Ba2TiPbO6 (P4/mmm), at 4 GPa / PBEsol / a-axis lattice constant: 4.113 Å / length of lattice vector c: 8.175 Å / theoretical density: 7.515 g/cm^3 / average nearest-neighbour interatomic distance: 2.164 Å
Mo2ReS6 (Cm, monoclinic), under biaxial strain of -4.5% in the (001) plane / PBE+D3(BJ) / a-axis lattice constant: 15.59 Å / cell parameter along the b axis: 2.991 Å / length of lattice vector c: 6.399 Å / theoretical density: 6.593 g/cm^3 / average nearest-neighbour interatomic distance: 2.380 Å / shortest Mo–neighbor distance in the first coordination shell: 2.383 Å
strontium stannate (SrSnO3) (P4/mbm, tetragonal), under biaxial strain of +1.6% in the (001) plane / PBE / a-axis lattice constant: 5.837 Å / length of lattice vector c: 4.137 Å / theoretical density: 5.993 g/cm^3 / average nearest-neighbour interatomic distance: 2.198 Å / shortest Sr–neighbor distance in the first coordination shell: 2.645 Å / d_max from Sr to its first coordination shell: 2.918 Å [experimental value: unstrained SrSnO3 (orthorhombic, Pnma): density 6.56 g/cm³ (powder, X-ray density)]
Ga2Ni3Sn2 (Cm, monoclinic), -1% [100] uniaxial strain / PBE / a-axis lattice constant: 11.76 Å / cell parameter along the b axis: 3.997 Å / length of lattice vector c: 5.105 Å / theoretical density: 7.958 g/cm^3 / average nearest-neighbour interatomic distance: 2.506 Å / shortest Ni–neighbor distance in the first coordination shell: 2.443 Å
GaGeSbSnTe5 (P3m1, trigonal) / rVV10 / a-axis lattice constant: 4.340 Å / length of lattice vector c: 17.18 Å / theoretical density: 6.050 g/cm^3 / average nearest-neighbour interatomic distance: 3.018 Å
MgO7Zn6 (Imm2, orthorhombic), under biaxial strain of +1% in the (001) plane / PBE / a-axis lattice constant: 3.308 Å / cell parameter along the b axis: 23.12 Å / length of lattice vector c: 4.544 Å / theoretical density: 5.049 g/cm^3 / average nearest-neighbour interatomic distance: 2.001 Å / shortest Mg–neighbor distance in the first coordination shell: 1.984 Å
H5Ti4 (P-42m, tetragonal) / PBE / a-axis lattice constant: 4.241 Å / length of lattice vector c: 4.554 Å / theoretical density: 3.985 g/cm^3 / average nearest-neighbour interatomic distance: 1.883 Å / shortest Ti–neighbor distance in the first coordination shell: 1.873 Å / d_max from Ti to its first coordination shell: 1.924 Å
BCoNi (Ima2, orthorhombic), under biaxial strain of +0.8% in the (001) plane / PBEsol / a-axis lattice constant: 4.190 Å / cell parameter along the b axis: 4.955 Å / length of lattice vector c: 4.885 Å / theoretical density: 8.411 g/cm^3 / average nearest-neighbour interatomic distance: 2.100 Å / shortest Co–neighbor distance in the first coordination shell: 2.096 Å
Au2ClI (Amm2) / PBE+D3(BJ) / a-axis lattice constant: 3.695 Å / cell parameter along the b axis: 6.903 Å / length of lattice vector c: 8.376 Å / theoretical density: 8.648 g/cm^3 / average nearest-neighbour interatomic distance: 2.559 Å
Hf3O8Sn (P-4m2, tetragonal), under 6 GPa / r²SCAN / a-axis lattice constant: 3.536 Å / length of lattice vector c: 10.34 Å / theoretical density: 10.04 g/cm^3 / average nearest-neighbour interatomic distance: 2.035 Å / shortest Hf–neighbor distance in the first coordination shell: 2.032 Å / d_max from Hf to its first coordination shell: 2.036 Å
GeO6Si2 (C222, orthorhombic) / PBE / a-axis lattice constant: 5.168 Å / cell parameter along the b axis: 9.102 Å / length of lattice vector c: 5.698 Å / theoretical density: 2.785 g/cm^3 / average nearest-neighbour interatomic distance: 1.638 Å
FeMn7Ni8 (Fmmm, orthorhombic) / PBE / a-axis lattice constant: 5.667 Å / cell parameter along the b axis: 11.36 Å / length of lattice vector c: 12.27 Å / theoretical density: 7.655 g/cm^3 / average nearest-neighbour interatomic distance: 2.511 Å
PdNiGe2 (Pmn21), -1.6% biaxial strain in the (010) plane / PBE / a-axis lattice constant: 3.497 Å / cell parameter along the b axis: 5.747 Å / length of lattice vector c: 5.995 Å / theoretical density: 8.557 g/cm^3 / average nearest-neighbour interatomic distance: 2.429 Å / shortest Ge–neighbor distance in the first coordination shell: 2.427 Å
C3Hf5N3Nb (P3m1, trigonal), under biaxial strain of -0.5% in the (0001) plane / PBE / a-axis lattice constant: 3.217 Å / length of lattice vector c: 15.87 Å / theoretical density: 12.41 g/cm^3 / average nearest-neighbour interatomic distance: 2.271 Å / shortest N–neighbor distance in the first coordination shell: 2.277 Å / d_max from N to its first coordination shell: 2.308 Å
Co3F6Mn4O6 (I-43m, cubic) / PBE+U / a-axis lattice constant: 8.115 Å
auricupride (AuCu3), under 12 GPa / PBEsol / a-axis lattice constant: 3.642 Å / theoretical density: 13.33 g/cm^3 / average nearest-neighbour interatomic distance: 2.575 Å / shortest Cu–neighbor distance in the first coordination shell: 2.575 Å / d_max from Cu to its first coordination shell: 2.575 Å / relative volume change: -5.831 % [experimental value: AuCu3 (L1_2, Pm-3m) at ambient pressure: a = 3.747 Å (ordered)]
B2Ir3Pt3Ti2 (P4mm, tetragonal), under 3 GPa / PBE / a-axis lattice constant: 3.899 Å / length of lattice vector c: 9.498 Å / theoretical density: 14.71 g/cm^3 / average nearest-neighbour interatomic distance: 2.187 Å / shortest Ir–neighbor distance in the first coordination shell: 1.968 Å / d_max from Ir to its first coordination shell: 2.114 Å
ZrS2 (Pca21), +1.5% uniaxial strain along [100] / PBEsol / a-axis lattice constant: 6.472 Å / cell parameter along the b axis: 5.980 Å / length of lattice vector c: 6.054 Å / theoretical density: 4.404 g/cm^3 / average nearest-neighbour interatomic distance: 2.524 Å / shortest Zr–neighbor distance in the first coordination shell: 2.484 Å [experimental value: unstrained ZrS2 (P-3m1): density 3.82 g/cm³ (pycnometry)]
Co3MnPt2 (P4/mmm, tetragonal) / PBEsol / a-axis lattice constant: 2.698 Å / length of lattice vector c: 10.00 Å / theoretical density: 14.19 g/cm^3 / average nearest-neighbour interatomic distance: 2.490 Å
Heusler FeRu2Sn / PBEsol / a-axis lattice constant: 6.148 Å / theoretical density: 10.77 g/cm^3 / average nearest-neighbour interatomic distance: 2.662 Å / shortest Ru–neighbor distance in the first coordination shell: 2.662 Å / d_max from Ru to its first coordination shell: 2.662 Å [experimental value: a = 6.202 Å (diffraction)]
zinc metastannate (ZnSnO3) (R3c, rhombohedral) / PBE / a-axis lattice constant: 5.350 Å / length of lattice vector c: 14.22 Å / theoretical density: 6.558 g/cm^3 / average nearest-neighbour interatomic distance: 2.034 Å [experimental value: a = 5.262, c = 14.003 Å (powder)]
BiLiO6Zr2 (C2/m, monoclinic) / PBEsol / a-axis lattice constant: 17.11 Å / cell parameter along the b axis: 3.702 Å / length of lattice vector c: 11.27 Å / theoretical density: 5.824 g/cm^3 / average nearest-neighbour interatomic distance: 2.004 Å / β (conventional cell): 127.8 °
CoMnNiW (Fmmm, orthorhombic), under biaxial strain of -1.5% in the (001) plane / LDA / a-axis lattice constant: 4.867 Å / cell parameter along the b axis: 7.229 Å / length of lattice vector c: 10.01 Å / theoretical density: 13.44 g/cm^3 / average nearest-neighbour interatomic distance: 2.404 Å / shortest W–neighbor distance in the first coordination shell: 2.445 Å
Al2O6SrTi (R32, rhombohedral), under 3 GPa / r²SCAN / a-axis lattice constant: 5.169 Å / length of lattice vector c: 12.84 Å / theoretical density: 4.787 g/cm^3 / average nearest-neighbour interatomic distance: 1.905 Å / shortest Ti–neighbor distance in the first coordination shell: 1.911 Å / d_max from Ti to its first coordination shell: 1.911 Å